Simulation summary

Q: What does PBE+D3(BJ) give for tetragonal LiSbSe2 (space group P4/nmm)?
A: The energy of formation is -0.63 eV per atom.

Q: What does SevenNet-0 (machine-learned potential) give for monoclinic PtNi3 (space group C2/m)?
A: The energy of formation is -0.05 eV per atom.

Task: estimate the MACE-MPA-0+D3(BJ) (machine-learned potential) result for rhombohedral BaScAlB2O7 (space group R3).
Answer: energy of formation -3.06 eV per atom

Q: What does rev-vdW-DF2 give for a freestanding sheet of monoclinic Sn2PtSSe5 (space group Cm) (layer number N = 1)?
A: The energy of formation is -0.30 eV per atom.

Task: estimate the r²SCAN result for orthorhombic CdSn3O4 (space group Amm2) (remark: doubtful: it includes the strain energy of another functional's geometry).
Answer: energy of formation -1.28 eV per atom

Q: What does PW91 give for trigonal Pb2SnS2Se (space group P3m1) (remark: doubtful: it includes the strain energy of another functional's geometry)?
A: The energy of formation is -0.51 eV per atom.

Task: estimate the GGA-PBEsol result for orthorhombic PdNiSi2 (space group Pmc21).
Answer: energy of formation -0.59 eV per atom

Task: estimate the PET-MAD-S 1.6+D3(BJ) (machine-learned potential) result for trigonal La6Ag2SiGeS14 (space group P3).
Answer: energy of formation -1.91 eV per atom

Q: What does LDA give for tetragonal Sr4NbSnTi2O12 (space group I4/mmm)?
A: The energy of formation is -3.27 eV per atom.

Task: estimate the r²SCAN result for tetragonal Hf3Ge2 (space group P4/mbm) (remark: doubtful: it includes the strain energy of another functional's geometry).
Answer: energy of formation -0.75 eV per atom

Q: What does r²SCAN give for tetragonal Sr2Ca2AsPBr2 (space group I4/mmm) (remark: doubtful: it includes the strain energy of another functional's geometry)?
A: The energy of formation is -1.74 eV per atom.

Task: estimate the SCAN result for rhombohedral ScAlN2 (space group R-3m) (remark: doubtful: it includes the strain energy of another functional's geometry).
Answer: energy of formation -1.79 eV per atom

Task: estimate the RPBE+D3 result for triclinic NaLiH8N6C6O8 (space group P1) (remark: doubtful: it includes the strain energy of another functional's geometry).
Answer: energy of formation -0.84 eV per atom

Q: What does GGA-PBEsol give for monoclinic Pb3Se2Te (space group P21/m)?
A: The energy of formation is -0.48 eV per atom.

Task: estimate the GGA-PBEsol result for BaZrO3 (space group Imma).
Answer: energy of formation -3.40 eV per atom
When BaZrO3 (Pm-3m) is measured, the formation enthalpy is -1780 kJ/mol (298 K, Barin's thermochemical tables).

Q: What does GGA-PBEsol give for orthorhombic NaLi5CdBr8 (space group Immm)?
A: The energy of formation is -1.53 eV per atom.

Task: estimate the GGA-PBEsol result for MgZn2O3 (space group Cm) (remark: doubtful: it includes the strain energy of another functional's geometry).
Answer: energy of formation -1.86 eV per atom

Task: estimate the GGA-PBE result for monoclinic GeSi3 (space group P21/m).
Answer: energy of formation 0.03 eV per atom

Task: estimate the PET-OMat-S (machine-learned potential) result for wurtzite gallium phosphide.
Answer: energy of formation -0.42 eV per atom
Experiment gives GaP (zincblende, F-43m) a formation enthalpy of -102.5 kJ/mol (300 K).

Task: estimate the PET-MAD-S 1.6 (machine-learned potential) result for L10 PdPt (space group P4/mmm).
Answer: energy of formation -0.05 eV per atom

Q: What does GGA-PBE give for tetragonal Mn6Fe6Ga2AsP (space group I-42m) (remark: doubtful: it includes the strain energy of another functional's geometry)?
A: The energy of formation is -0.08 eV per atom.

Task: estimate the RPBE result for alpha-silicon nitride (remark: doubtful: it includes the strain energy of another functional's geometry).
Answer: energy of formation -0.93 eV per atom
As measured, Si3N4 (P31c) has a formation enthalpy of -850.9 kJ/mol (α).

Task: estimate the GGA-PBEsol result for monoclinic niobium diarsenide (space group C2/m) (remark: doubtful: it includes the strain energy of another functional's geometry).
Answer: energy of formation -0.57 eV per atom

Q: What does PBE+D3(BJ) give for monoclinic Zn3GaBN4 (space group Cc)?
A: The energy of formation is -0.21 eV per atom.

Task: estimate the GGA-PBEsol result for Ti2Nb2CN3 (space group I4/mmm) (remark: doubtful: it includes the strain energy of another functional's geometry).
Answer: energy of formation -1.57 eV per atom

Q: What does GGA-PBEsol give for monoclinic scandium aluminate (space group C2/m)?
A: The energy of formation is -3.34 eV per atom.

Q: What does PBE+D3 give for monoclinic PbGe5 (space group C2/m)?
A: The energy of formation is 0.14 eV per atom.

Task: estimate the r²SCAN result for hexagonal Ta3Nb2WC6 (space group P-62m).
Answer: energy of formation -0.25 eV per atom

Q: What does GGA-PBEsol give for monoclinic Mg4PdZn (space group C2/m) (remark: doubtful: it includes the strain energy of another functional's geometry)?
A: The energy of formation is -0.26 eV per atom.

Q: What does GGA-PBEsol give for In2PAs (space group I-42d)?
A: The energy of formation is -0.21 eV per atom.

Task: estimate the r2SCAN+rVV10 result for a freestanding sheet of rhombohedral GeIn2Te4 (space group R-3m) (layer number N = 1).
Answer: energy of formation -0.23 eV per atom

Q: What does MACE-MPA-0+D3(BJ) (machine-learned potential) give for Ba2Sn2HfZr3O12 (space group Cm)?
A: The energy of formation is -3.07 eV per atom.